DFT results

- P₂Se (P2₁/m), lead-on-phosphorus substitution (next to 3 P), on 1 of 16 sublattice sites: r2SCAN+D3(BJ) lattice constant a 5.500 Å, lattice constant b 3.387 Å, lattice constant c 7.462 Å, mean distance from the doped site to its 3 nearest neighbours 2.737 Å, change in volume per atom 4.560 %
- Ta4RuRh3Ga2Al2 (Imm2): r²SCAN transverse speed of sound in a polycrystal 2.354 km/s, elastic Debye temperature 319.0 K
- BaAg2GeSe4 (I-42m): SevenNet-l3i5 (machine-learned potential) volume 27.9 Å³ per atom [expt.: BaAg2GeSe4 (I222): volume 26.44 Å³/atom (diffraction)]
- YRh2Ga2 (Cmme): HSE03 density of states within about 0.4 eV of the Fermi level 0.421 states/eV per atom
- dimagnesium germanide (P31m), neutral interstitial hydrogen, 27-atom simulation cell: SCAN density of states within about 0.4 eV of the Fermi level 0.185 states/eV per atom
- CuAlTe2, neutral Cu vacancy in a sheet, 36-atom cell: r²SCAN height between the outermost atoms 3.438 Å, mean outward shift of the defect site's first shell of neighbours -0.022 Å, largest shift of a host atom 0.317 Å
- Ni₂Rh₇ (P-31m): TM density of states within about 0.4 eV of the Fermi level 1.512 states/eV per atom, spin polarisation near the Fermi level -1.66 %, largest spin moment on one atom 0.650 μB
- Co₂NbScSb₂ (Pmn2₁), neutral antisite scandium on the niobium sublattice, 24-atom simulation cell: HSE06 theoretical gap between filled and empty levels 0.423 eV, largest spin moment on one atom 1.193 μB
- Ti3Fe2In (P4/mmm): PBEsol density of states within about 0.4 eV of the Fermi level 0.707 states/eV per atom
- GeSiO4 (P-421m), (001) surface, 11.2 Å film: r²SCAN ionization potential 6.69 eV
- Hg₃ZnBa₈As₂P₆ (P1): r²SCAN (remark: doubtful: it includes the strain energy of another functional's geometry) energy of mixing from Ba4Hg2AsP3 and Ba4Zn2AsP3 in the P1 structure 4.162 meV/atom
- PbCo₈Mn₄Sb₃ (Pm-3m): r²SCAN energy of formation -0.12 eV per atom
- γ-titanium monoaluminide (P4/mmm), lead-on-aluminum substitution, on 1 of 16 sublattice sites: r²SCAN lattice constant a 2.828 Å, lattice constant c 4.079 Å, mean distance from the doped site to its 12 nearest neighbours 2.926 Å, change in volume per atom 1.586 %
- Sn₂Ge₅Si (Cm), neutral antisite silicon on the tin sublattice (next to 1 Ge, 2 Si and 1 Sn), 32-atom simulation cell: HISS density of states within about 0.4 eV of the Fermi level 0.022 states/eV per atom
- Zn₃RuHf₄ (P4/mmm): PBEsol (remark: without LO-TO splitting) top optical phonon 183 cm⁻¹
- Heusler AlRh₂Mn, cobalt-on-manganese substitution, on 1 of 8 sublattice sites: PBEsol lattice constant a 5.952 Å, mean distance from the doped site to its 8 nearest neighbours 2.562 Å, change in volume per atom -0.309 %